First-principles data

formula  space group  case  functional  remark  result  observed
KMgSb  P4/nmm, tetragonal  -4.5% biaxial strain in the (110) plane, other dimensions held  LDA  -  electron band mass 0.27 m₀  -
ordered Sn0.3Si0.7  R3m, rhombohedral  -1.6% biaxial strain in the (0001) plane  HSEsol  -  theoretical energy band gap 0.48 eV  -
cubic Lu2Ge2O7  -  -  PBE  -  theoretical energy band gap 3.30 eV  -
Rh2O3  R-3c  +1.5% biaxial strain in the (10-10) plane  revTPSS  -  directionally averaged hole effective mass (harmonic mean) 2.796 m₀  -
CoPS3  -  nanosheet  PBEsol  -  vacuum work function 4.78 eV  -
MnSe  I-4m2, tetragonal  +2% biaxial strain in the (110) plane  PBEsol  -  net spin moment 0.00 μ_B/atom  -
ordered Sn0.75Si0.25O2  P2/m, monoclinic  at 20 GPa  HSE06@PBE  -  theoretical minimum direct band gap 4.376 eV  -
ordered Sc0.25In0.25Al0.5N  I-4, tetragonal  -1.2% uniaxial strain along [001]  PBEsol  -  elastic strain energy 0.477 meV atom⁻¹; tension-positive uniaxial stress -1.028 GPa  -
Hf3S5Te  -  sheet, +3% biaxial strain in its plane  HSE06@PBE  -  ionization potential 6.57 eV  -
PdTaNbS6  -  sheet, +4% biaxial strain in its plane  r2SCAN+rVV10  doubtful: the gap is so narrow that the bands may be crossed or inverted  theoretical minimum direct band gap 0.475 eV  -
ordered MnSe0.5Te0.5  P2/m, monoclinic  +3% uniaxial strain along [001]  PBEsol+U  -  net spin moment 0.00 μ_B/atom  -
MnFe2  Fmmm, orthorhombic  -  PBE  -  net spin moment 1.72 μ_B/atom  -
InNaO  P4/mmm, tetragonal  -  MACE-MPA-0 (machine-learned potential)  -  volume per atom 16.7 Å^3/atom  -
Pb2NbSnO6  I4/m  -  TPSS  doubtful: it includes the strain energy of another functional's geometry  heat of formation -1.70 eV per atom  -
GaNbC2  P63mc, hexagonal  -  PBEsol  doubtful: the gap is so narrow that the bands may be inverted  directionally averaged hole effective mass (harmonic mean) 0.677 m₀  -
C54 TiSi2  -  -2.4% uniaxial strain along [100]  PET-OMAD-S (machine-learned potential)  -  volume per atom 13.5 Å^3/atom  unstrained TiSi2 (Fddd): volume 14.14 Å³/atom (diffraction)
LuGa3  Pm-3m, cubic  -  r2SCAN  -  mean density of states in a window of roughly ±0.2 eV centred on E_F 0.359 states/eV per atom; average electron speed at the Fermi level 8.247 10⁵ m/s; G_VRH 44.49 GPa; Young's modulus E in the Hill approximation 111.9 GPa; elastic stiffness coefficient c11 138.9 GPa; elastic stiffness coefficient c12 46.16 GPa  -
Zr4Cu4HgGe  Cmmm, orthorhombic  +1% biaxial strain in the (010) plane  rVV10  -  mean density of states in a window of roughly ±0.2 eV centred on E_F 0.803 states/eV per atom  -
ordered Mg0.5Zn0.5Se  P3m1, trigonal  -  MACE-MPA-0 (machine-learned potential)  -  heat of formation -0.98 eV per atom  -
Ti2Ag  I4/mmm, tetragonal  -  rev-vdW-DF2  -  mean density of states in a window of roughly ±0.2 eV centred on E_F 0.750 states/eV per atom; average electron speed at the Fermi level 3.243 10⁵ m/s  -
BaVGe2O7  Cmcm, orthorhombic  -  r2SCAN  -  net spin moment 0.09 μ_B/atom  -
Hf3Si3N8  R-3m  -  PET-MAD-S 1.6+D3(BJ) (machine-learned potential)  without LO-TO splitting  highest Γ-point phonon frequency 922 cm^-1  -
Mn2Fe2PdNi11  Amm2, orthorhombic  +1% biaxial strain in the (100) plane  PBEsol  -  cell length a 3.483 Å; length of lattice vector b 14.30 Å; c-axis length 7.144 Å; mass density 9.086 g/cm^3; mean nearest-neighbour (NN) spacing 2.457 Å; shortest Fe nearest-neighbour distance 2.446 Å  -
3C-SiC  F-43m  -  PBE+D3  -  volume per atom 10.5 Å^3/atom  volume 10.35 Å³/atom (diffraction)
MgFeO2  Pmmm, orthorhombic  -0.5% biaxial strain in the (001) plane  PBEsol  -  theoretical energy band gap 0.00 eV  -
BP  R3m  -  r2SCAN+rVV10  -  B_0 70 GPa  BP (F-43m): bulk modulus 173 GPa
ordered NiSi0.25Ge0.75  Cm, monoclinic  -  MACE-MPA-0 (machine-learned potential)  -  volume per atom 13.3 Å^3/atom  -
TiRuO4  P21/c, monoclinic  at 5 GPa  PBEsol  -  mean density of states in a window of roughly ±0.4 eV centred on E_F 0.640 states/eV per atom; spin polarisation of the electronic states near the Fermi level -11.78 %; largest on-site spin moment 0.299 μB  -
MnCoB2  Pmn21, orthorhombic  -  PBEsol  -  volume per atom 7.9 Å^3/atom  -
Sr3Hf2NbO9  P4/mmm, tetragonal  -  SevenNet-0 (machine-learned potential)  -  lowest ω_opt(Γ) (< 0 if imaginary) 29.72 cm^-1  -
Ga2SiO5  Pnma, orthorhombic  -  SevenNet-0 (machine-learned potential)  -  G_VRH 60.15 GPa; Young's modulus E in the Hill approximation 156.2 GPa; VRH Poisson's ratio 0.298; aggregate compressional wave velocity V_P 6.913 km/s; transverse sound velocity v_t of the polycrystalline aggregate 3.705 km/s; θ_D from elastic constants 542.2 K  -
Na2CrV3O8  P1, triclinic  -  PBE+U  -  net spin moment 0.00 μ_B/atom  -